Calculated properties

| formula | symmetry | case | method | remark | result | experiment |
|---|---|---|---|---|---|---|
| Ag3In | C2/m, #12 | Ge_In, 1 of 8 replaced | DFT (r2SCAN) | - | DOS within ~0.4 eV of E_F 0.299 states/eV per atom | - |
| copper metasilicate | Pmma, #51 | Mg_Si, 25% Mg substitution | r2SCANh | not the ground state | theoretical maximum bandgap in the neighbourhood of the Fermi energy 2.209 eV; total spin moment per cell 2 μB; largest local spin magnetic moment μ_spin 0.448 μB | undoped CuSiO3 (dehydrated dioptase, R-3): band gap 3.52 eV (powder, 300 K, UV-VIS reflectance) |
| Zn3SSe2 | Cc, #9 | (010) facet, d_slab = 17.6 Å | hybrid DFT (HSE06) | - | theoretical band gap 2.80 eV | - |
| Sr2Pt4Al3Si | C222, #21 | neutral Si_i, 30 atoms per supercell, pure elements as reference | DFT (r2SCAN) | doubtful: it includes the strain energy of another functional's geometry | defect formation enthalpy ΔH_f 2.00 eV | - |
| TaVPt14 | P4/mmm, #123 | neutral v_Pt (site 1 of 5), 32-atom host supercell | SG4 | - | DOS within ~0.4 eV of E_F 1.012 states/eV per atom | - |
| V3Ni | Pm-3n, #223 | - | DFT (LDA) | - | DOS within ~0.4 eV of E_F 1.362 states/eV per atom | - |
| ordered MgGeSb0.5AsP0.5 | C2, #5 | - | hybrid DFT (HSE06) | - | Θ_D (elastic) 299.1 K | - |
| Ti3W3Al2 | R32 | (10-10) surface, 4.1 Å film | DFT (r2SCAN) | - | DOS within ~0.2 eV of E_F 0.871 states/eV per atom | - |
| NbCrGaC | P63mc, #186 | - | SevenNet-l3i5 (machine-learned potential) | without LO-TO splitting | highest optical phonon frequency at Γ 575 cm⁻¹ | - |
| KBOC | R3m, #160 | neutral V_K, 60-atom host supercell | DFT (PBEsol) | doubtful: the cell isn't fully relaxed | theoretical maximum bandgap in the neighbourhood of the Fermi energy 5.616 eV; theoretical energy separation between the highest filled and lowest empty states 0.000 eV | - |
| ordered ZrS0.5Se1.25Te0.25 | P3m1, #156 | - | DFT (PBEsol) | - | DOS within ~0.4 eV of E_F 0.238 states/eV per atom | - |
| Y3PdAg2 | P-3m1, #164 | Pt_Pd, 1 of 6 replaced | DFT (LDA) | - | DOS within ~0.4 eV of E_F 0.734 states/eV per atom | - |
| MgCN2 | R-3m | Pd substituting for Mg, 1 in 16 | PBEsol+SOC | - | total spin moment per cell 1.994 μB; largest local spin magnetic moment μ_spin 1.061 μB; max. abs. orbital moment on a single atom 0.176 μB | - |
| MnSnSe4 | C2/m | sheet, 2 layers | optB86b-vdW | - | electron work function 5.81 eV | - |
| K2HgGeSe4 | I-42m, #121 | - | PET-OMat-S+D3(BJ) (machine-learned potential) | - | E_form -0.72 eV/atom | - |
| Ir7SbSi10 | Cm, #8 | closely spaced dopants | DFT (r2SCAN) | doubtful: the cells may differ in a second way, such as a distortion that only some of them made, so their differences needn't come from the stated change | DOS within ~0.4 eV of E_F 0.176 states/eV per atom | - |
| Sc2AgAl2 | P4/mbm, #127 | neutral Ag_Sc, 30-atom host supercell | DFT (PBEsol) | - | DOS within ~0.4 eV of E_F 0.688 states/eV per atom | - |
| BaSb2P | C2/m, #12 | Rb_Ba, 1 of 8 replaced | PET-OMat-S (machine-learned potential) | - | substitution energy E_sub 1.44 eV | - |
| Rb2VF2Cl4 | C2/m, #12 | (110) facet, d_slab = 16.8 Å | DFT (r2SCAN) | - | surface energy 0.09 J m-2 | - |
| vanadium aluminum carbide | R3m, #160 | (11-20) facet, d_slab = 8.6 Å | hybrid DFT (HSE06) | doubtful: it includes the strain energy of another functional's geometry | surface energy 2.94 J m-2 | - |
| In3AlGa2Sb6 | P31m | - | AM05 | doubtful: it includes the strain energy of another functional's geometry | ΔH_mix relative to InGaSb2 (P3m1) and InAlSb2 (P3m1) 1.257 meV/atom | - |
| hexagonal mercury(II) oxide | - | Se_O, 1 of 12 replaced | vdW-DF2 | - | substitution energy E_sub 1.08 eV | - |
| ZrFe4Si2 | P42/mnm | - | DFT (r2SCAN) | - | magnetic moment per atom 1.30 μ_B/atom | - |
| strontium orthovanadate | C2, #5 | (100) facet, d_slab = 8.7 Å | BLYP | - | ionization potential 5.25 eV | - |
| CaSn2Te3 | P-3m1, #164 | - | DFT (LDA) | - | hole effective mass m_h* harmonically averaged over directions 0.142 m0 | - |
| δ-titanium nitride | - | Ga_Ti, 1 of 16 replaced | vdW-DF3-opt2 | - | DOS within ~0.4 eV of E_F 0.392 states/eV per atom | - |
| TaNbW2C3 | R3m, #160 | - | HSE12s | - | DOS within ~0.4 eV of E_F 0.385 states/eV per atom | - |
| Ba2IrO6 | Fm-3m | - | DFT (PBEsol) | - | DOS within ~0.2 eV of E_F 0.567 states/eV per atom; G_VRH 24.62 GPa; Young's modulus (Voigt–Reuss–Hill average) 65.58 GPa; elastic stiffness constant C11 94.40 GPa; elastic stiffness constant C12 50.26 GPa; elastic stiffness constant C44 26.49 GPa | - |
| Ca2Au2Zn | P4/mbm, #127 | - | hybrid DFT (HSE06) | - | theoretical band gap 0.00 eV | - |
| ZrTiSe4 | P2/m | - | rVV10+SOC | - | DOS within ~0.4 eV of E_F 0.326 states/eV per atom | - |
| Nb4B2SnS | P-6m2, #187 | - | DFT (r2SCAN) | - | unit cell dimension a 3.336 Å; cell parameter along the c axis 12.73 Å | - |
| Li2ZnHfS4 | P-42m, #111 | - | DFT (PBEsol) | - | B_0 44 GPa | - |